[r2SCAN meta-GGA] monoclinic SnPt2Ni8 (space group #12): magnetisation = 0.42 T, spin polarisation at Fermi level = -65 %
[r2SCAN meta-GGA] monoclinic Sn2Pt3Ge2 (space group #12): field gradient Vzz (Sn) = -9.29 ×10²¹ V/m², field gradient's asymmetry (Sn) = 0.40, field gradient Vzz (Ge) = 14.1 ×10²¹ V/m², field gradient's asymmetry (Ge) = 0.01, quadrupole coupling size (Ge) = 67.0 MHz, highest NQR line (Ge) = 11.2 MHz
[r2SCAN meta-GGA] tetragonal CuScY2 (space group #99): mean Bader basin volume (Y) = 26.9 Å³, mean Bader basin volume (Sc) = 18.3 Å³, mean Bader basin volume (Cu) = 27.9 Å³
[r2SCAN meta-GGA] orthorhombic Co5La (space group #65): volume = 14.8 Å³/atom; vs experiment: Co5La (P6/mmm): volume 14.96 Å³/atom (diffraction)
[r2SCAN+U] β-lithium iron(II) phosphate: field gradient Vzz (Li) = -0.20 ×10²¹ V/m², field gradient's asymmetry (Li) = 0.03, quadrupole coupling size (Li) = 0.198 MHz, highest NQR line (Li) = 0.099 MHz, field gradient Vzz (Fe) = 15.7 ×10²¹ V/m², field gradient's asymmetry (Fe) = 0.53; vs experiment: LiFePO4 (Pnma): field gradient asymmetry 0.77 (for Fe, at 4.2 K, by Mössbauer spectroscopy, on a powder)
[r2SCAN+rVV10] monoclinic HgCaTlBr5 (space group #15): band centre from the valence band top (filled shells, Br 4p) = -1.31 eV
[r2SCAN meta-GGA] orthorhombic AuNa2CsO2 (space group #58): distance to the next valence band = 0.00 eV
[r2SCAN meta-GGA] orthorhombic AlBa2Si (space group #38): shear modulus = 18.6 GPa, Young's modulus = 45.9 GPa, Poisson ratio = 0.23, density = 3.94 g/cm³, hydrostatic bulk modulus = 28.1 GPa, universal anisotropy index = 0.90